Simulation summary

formula & space group & functional & result & experiment \\
\hline
Er3Ni6Si2 & Im-3m & GGA-PBE & a-axis lattice constant 8.710 Å & - \\
ferroelectric sodium nitrite & - & GGA-PBE & a-axis lattice constant 3.642 Å; unit cell dimension b 5.475 Å; length of lattice vector c 5.609 Å; calculated density 2.048 g/cc; avg. NN distance r_NN 1.584 Å; shortest bond length from N to its first coordination sphere 1.273 Å & a = 3.518, b = 5.382, c = 5.535 Å (120 K, on the paper's own axes), density = 2.168 g/cm³ (β, 298 K) \\